Simulation summary

| formula | symmetry | method | remark | formation energy [eV/atom] | lab value |
|---|---|---|---|---|---|
| Bi2SbAsSeTe5 | Pm, #6 | PET-OMAD-S+D3(BJ) (machine-learned potential) | - | -0.2 | - |
| SrB6 | Pm-3m, #221 | DFT (PBEsol) | - | -0.4 | formation enthalpy = -50.4 kcal/mol, or -0.312 eV/atom (298 K) |
| LaTi2BiO6 | Pmm2, #25 | DFT (PBEsol) | - | -2.8 | - |
| ordered Ti0.5Hf0.5O2 | Pmn2_1, #31 | DFT (PBE) | - | -3.2 | HfTiO4 (orthorhombic alpha-PbO2 type, disordered, Pbcn): formation enthalpy = -2034 kJ/mol (powder, 298 K, oxide-melt solution calorimetry with tabulated oxide enthalpies) |
| BaCa2PbO | P4/mmm, #123 | MACE-MPA-0 (machine-learned potential) | - | -1.5 | - |
| As2S2Se | I41md | r²SCAN+D3(BJ) | - | 0.0 | - |
| K2Na2PCl | Pmn21 | PET-OMat-S (machine-learned potential) | - | -0.8 | - |
| Nb2W3 | Fmmm, #69 | DFT (r2SCAN) | doubtful: it includes the strain energy of another functional's geometry | 0.0 | - |
| TaNbN2 | Pmm2 | DFT (PBE) | - | -1.3 | - |
| CaCdZn2O4 | Amm2, #38 | BLYP+D3 | - | -2.0 | - |
| ordered Si0.5Sn0.125Ge0.375 | P-43m, #215 | DFT (r2SCAN) | - | 0.1 | - |
| wurtzite CdTe | P63mc | AM05 | doubtful: it includes the strain energy of another functional's geometry | -0.4 | CdTe (F-43m): formation enthalpy = -92.47 kJ/mol, or -0.4792 eV/atom |
| WMoGeSi3 | Amm2 | PET-MAD-S 1.6 (machine-learned potential) | - | -0.3 | - |
| SnGeO4 | P2/c | DFT (r2SCAN) | doubtful: it includes the strain energy of another functional's geometry | -1.9 | - |
| MnCoFe5Ni | P4/mmm, #123 | DFT (PBE) | - | 0.1 | - |
| Sc4InAlBN7 | Cm, #8 | DFT (PBE) | - | -1.0 | - |